Simulation summary

crystal, symmetry, functional, computed minimum direct band gap [eV], lab value
trigonal Cd1 O4 Zn3, P3m1, PBE, 0.201, "Cd1 O4 Zn3 (alloy, P63mc): band gap 2.46 eV (film, near-band-edge luminescence)"